We ran PBE on bcc Mo and found that its volume is 15.8 Å³ per atom. When Mo (Im-3m) is measured, the volume is 15.58 Å³/atom (diffraction).
When $\mathrm{B_{C}}$ (site 1 of 3) in monoclinic Nb$_{6}$C$_{5}$ (x_B = 6.67%) is calculated with LDA, the a-axis lattice constant is 5.429 Å, the lattice constant b is 9.389 Å, the lattice constant c is 5.424 Å, the average distance from the impurity site to the 6 nearest atoms is 2.229 Å and the change in average atomic volume is 0.484 %.
When LiGe (110) (space group No. 88) (d$_{slab}$ = 3.5 Å) is calculated with PBE, the E$_{surf}$ is 0.53 J/m².
We ran PBE on zinc-blende AlP and found that its volume is 20.9 Å³ per atom.
When MoFeGa$_{2}$Ge$_{2}$ (space group No. 115) is calculated with LDA, the total magnetic moment per atom is 0.37 μB per atom.
When GaAlP2 (space group P1) is calculated with PBEsol, the a-axis lattice constant is 3.858 Å, the lattice constant b is 6.679 Å and the lattice constant c is 6.681 Å.
When MgSnS$_{2}$ (110) (space group No. 123) (d$_{slab}$ = 11.2 Å) is calculated with PBE, the valence band maximum below the vacuum level is 3.47 eV.
We ran revPBE on a slab model of the (10-11) surface of ordered Mg$_{0.75}$Cd$_{0.25}$ (film thickness ~7 Å) and found that its E$_{vac}$ − E$_{F}$ is 3.16 eV.
When Al$_{2}$O$_{3}$ (space group No. 148) is calculated with PBE0@PBE, the calculated band gap is 8.48 eV. When Al2O3 (α, R-3c) is measured, the band gap is 8.8 eV (300 K).
When the (100) surface of AuBiTe4 (space group P2/m) (17.6 Å film) is calculated with PBE (remark: doubtful: it includes the strain energy of another functional's geometry), the E$_{surf}$ is 0.16 J/m².
We ran SevenNet-0 (machine-learned potential) on Sc$_{2}$GeSiO$_{7}$ (space group No. 8) and found that its E$_{f}$ is -2.89 eV per atom.
We ran revPBE+D3(BJ) on CaBi$_{2}$ (001) (space group No. 63) (d$_{slab}$ = 11.3 Å) and found that its DOS near E$_{F}$ (about ±0.2 eV) is 0.598 states/eV per atom.
We ran PBEsol on the (11-20) surface of Al2PAs (space group R3m) (7.9 Å film) and found that its valence band maximum below the vacuum level is 5.56 eV.
We ran r²SCAN+D3(BJ)-ATM on Ru$_{2}$B$_{3}$ (10-10) (space group No. 194) (d$_{slab}$ = 10.0 Å) and found that its DOS near E$_{F}$ (about ±0.2 eV) is 0.316 states/eV per atom.
When ScTaO4 (space group Pc) is calculated with r2SCAN, the modulus of rigidity (Hill average) is 96.12 GPa and the E$_{Hill}$ is 242.4 GPa.
We ran PBEsol on the (100) face of TiO$_{2}$(B) (space group No. 12) (d$_{slab}$ = 11.8 Å) and found that its CBM depth below vacuum is 4.76 eV. Experiment gives TiO2 (phase not stated) an electron affinity of 4.2 eV (approximate, solar cell photoanode).